Simulation summary

r²SCAN+U+rVV10 predicts that brannerite-type copper metavanadate (space group No. 12) has a largest atomic magnetic moment of 0.72 μB, a magnetization of 0.00 T and an energy advantage of parallel spin alignment over the best alternative arrangement of -5 meV per magnetic atom. When CuV2O6 (triclinic, P-1) is measured, the ordered moment is 0.7 μB (for Cu, 0 K, powder neutron diffraction with NMR extrapolation).
r2SCAN meta-GGA gives GaTiFe₂ (space group No. 225) a largest atomic magnetic moment of 2.56 μB, a magnetization of 0.81 T and a magnitude of the spin polarisation of the Fermi-level density of states of 67 %.
r²SCAN+U predicts that WNi₆O₉ (space group No. 148) has a largest atomic magnetic moment of 1.66 μB, a magnetization of 0.00 T and an energy advantage of parallel spin alignment over the best alternative arrangement of -56 meV per magnetic atom.
r2SCAN meta-GGA gives Co₁₆Ta₃ (space group No. 176) a largest atomic magnetic moment of 1.96 μB, a magnetization of 0.89 T and a magnitude of the spin polarisation of the Fermi-level density of states of 41 %.
r2SCAN meta-GGA gives Ir₃Zr₃SiP₂ (space group No. 189) (remark: the magnetic order is undecided) a largest atomic magnetic moment of 0.12 μB, a magnetization of 0.05 T, a magnitude of the spin polarisation of the Fermi-level density of states of 9 % and an energy advantage of parallel spin alignment over the best alternative arrangement of 3.3 meV per magnetic atom.
r2SCAN meta-GGA gives In₃Sr₅ (space group No. 140) (remark: the magnetic order is undecided) a largest atomic magnetic moment of 0.15 μB, a magnetization of 0.01 T and a magnitude of the spin polarisation of the Fermi-level density of states of 24 %.
r²SCAN+U gives Mn₃NiCu₂O₈ (space group No. 12) a largest atomic magnetic moment of 2.79 μB, a magnetization of 0.49 T and an energy advantage of parallel spin alignment over the best alternative arrangement of -16 meV per magnetic atom. Experimentally, CuNi0.5Mn1.5O4 (alloy, spinel) has a saturation moment per atom of 0.45 μB (4.2 K).
r2SCAN meta-GGA predicts that FeV₇B₈ (space group No. 25) has a largest atomic magnetic moment of 2.03 μB, a magnetization of 0.00 T, a magnitude of the spin polarisation of the Fermi-level density of states of 0.00 % and an energy advantage of parallel spin alignment over the best alternative arrangement of -20 meV per magnetic atom.
r2SCAN meta-GGA gives Sc8Al (space group Cmcm) (remark: the magnetic order is undecided) a largest atomic magnetic moment of 0.38 μB, a magnetization of 0.05 T, a magnitude of the spin polarisation of the Fermi-level density of states of 35 % and an energy advantage of parallel spin alignment over the best alternative arrangement of -3 meV per magnetic atom.
r2SCAN meta-GGA gives CrSn3Ge12Te16 (space group R3m) (remark: the magnetic order is undecided) a largest atomic magnetic moment of 3.85 μB, a magnetization of 0.05 T, a magnitude of the spin polarisation of the Fermi-level density of states of 100 % and an energy advantage of parallel spin alignment over the best alternative arrangement of -0.6 meV per magnetic atom.
r2SCAN meta-GGA gives MnN (space group R-3c) a largest atomic magnetic moment of 2.78 μB, a magnetization of 0.00 T, a magnitude of the spin polarisation of the Fermi-level density of states of 0.00 % and an energy advantage of parallel spin alignment over the best alternative arrangement of -236 meV per magnetic atom. Experiment gives MnN (θ, tetragonally distorted rocksalt, I4/mmm) an ordered moment of 3.3 μB (for Mn, 298 K, neutron powder diffraction).
r2SCAN meta-GGA predicts that Ga₃Cu₂Co₁₂Fe₁₅ (space group No. 115) (remark: the magnetic order is undecided) has a largest atomic magnetic moment of 3.12 μB, a magnetization of 0.00 T, a magnitude of the spin polarisation of the Fermi-level density of states of 0.00 % and an energy advantage of parallel spin alignment over the best alternative arrangement of -1 meV per magnetic atom.
r²SCAN+U gives alpha-lithium vanadyl phosphate a largest atomic magnetic moment of 0.74 μB, a magnetization of 0.00 T and an energy advantage of parallel spin alignment over the best alternative arrangement of -1 meV per magnetic atom.
r2SCAN meta-GGA predicts that Tc₃YB₂ (space group No. 191) has a largest atomic magnetic moment of 0.55 μB, a magnetization of 0.00 T, a magnitude of the spin polarisation of the Fermi-level density of states of 0.00 % and an energy advantage of parallel spin alignment over the best alternative arrangement of -23.8 meV per magnetic atom.
r2SCAN meta-GGA predicts that Au₂Rh₂Ti₃ (space group No. 139) (remark: the magnetic order is undecided) has a largest atomic magnetic moment of 0.64 μB, a magnetization of 0.16 T, a magnitude of the spin polarisation of the Fermi-level density of states of 13 % and an energy advantage of parallel spin alignment over the best alternative arrangement of 1 meV per magnetic atom.
r2SCAN meta-GGA predicts that Ni2RuWRe2O11F (space group P-1) has a largest atomic magnetic moment of 1.61 μB, a magnetization of 0.00 T and an energy advantage of parallel spin alignment over the best alternative arrangement of -17.3 meV per magnetic atom.